compound; symmetry; system; method; mean atomic volume [Å3/atom]; expt.
tetragonal CuAl; No. 123; -; GGA-PBEsol; 13.0; CuAl (C2/m): volume 14.03 Å³/atom (diffraction)
cubic Li2S; -; -; GGA-PBE; 15.5; volume 15.62 Å³/atom (diffraction)
zinc-blende BP; F-43m; -; PBE+D3(BJ); 11.5; volume 11.68 Å³/atom (diffraction)
zinc-blende CdSe; F-43m; -; GGA-PBEsol; 28.2; CdSe (P63mc): volume 28.05 Å³/atom (diffraction)
tetragonal TaNbN2; No. 123; -; r2SCAN+SOC; 10.7; -
rhombohedral CaSiO3; No. 167; -; GGA-PBEsol; 13.6; CaSiO3 (P-1): volume 13.23 Å³/atom (diffraction)
Li2CaGeO4; I-42m; +3% biaxial strain in the (001) plane; PBEsol+D3; 11.0; unstrained Li2CaGeO4 (I-42m): volume 10.89 Å³/atom (diffraction)
alpha-GeTe; R3m; -; r²SCAN; 27.9; GeTe (Fm-3m): volume 26.81 Å³/atom (diffraction)